Computed values

* omega-Zr (space group P6/mmm), (0001) surface, 5.2 Å film: GGA-PBE calculated band gap 0.0 eV [observed: bulk Zr (ω, P6/mmm): band gap = 0 eV (a metal, no gap)]
* monoclinic AlInO₃(100) (space group C2/m), film thickness 18.9 Å: PBE+D3(BJ) calculated band gap 2.6 eV
* 2H-SZn(101̄0), film thickness 16.4 Å: HSE06@PBE calculated band gap 3.5 eV [observed: bulk SZn (P63mc): band gap = 3.87 eV]
* AlBN₂, (112̄0) slab, roughly 9 angstroms thick, using the ordered phase's crystallographic axes, outermost aluminum atoms replaced by antimony: PBE0@PBE calculated band gap 5.0 eV
* CsCl-type IK(110), film thickness 15.4 Å: HSEsol calculated band gap 3.9 eV [observed: bulk IK (rocksalt, Fm-3m): band gap = 6.2 eV]
* zircon-type O₄SiZr(110), film thickness 7.0 Å: r²SCAN calculated band gap 4.6 eV [observed: bulk O4SiZr (body-centred tetragonal, I41/amd): band gap = 6.5 eV (approximate experimental value)]
* tetragonal O₂Si(100) (space group I4₁/amd), film thickness 7.1 Å: PBE0@PBE calculated band gap 7.0 eV [observed: bulk O2Si (phase not stated): band gap = 9.0 eV (300 K)]
* hexagonal MoO₃ (space group P6/mmm): r2SCANh calculated band gap 0.8 eV [observed: MoO3 (Pnma): optical gap = 3.05 eV (direct edge, optical spectra)]
* tetragonal Bi₂Fe₂Rb (space group I4/mmm): GGA-PBE calculated band gap 0.0 eV
* tetragonal AsBiF₁₀ (space group P4/m): PBE0 calculated band gap 4.9 eV
* tetragonal BrCaPSr (space group P4/mmm): HSE calculated band gap 0.4 eV
* orthorhombic C₂O₆Ti (space group C222): LDA+U calculated band gap 2.8 eV
* RuGe (space group Pm-3m), (110) surface, 4.3 Å film: r²SCAN calculated band gap 0.0 eV [observed: bulk RuGe (B20 cubic, P213): band gap = 0.15 eV (ceramic, electrical resistivity)]
* W2S3Se (space group Cm): HSE06@PBE calculated band gap 1.3 eV
* Sn3SeTe2 (space group P-3m1), (11-20) surface, 6.7 Å film: HSE calculated band gap 0.0 eV
* B3 MgO: HSE06@PBE calculated band gap 5.1 eV [observed: MgO (Fm-3m): band gap = 7.8 eV]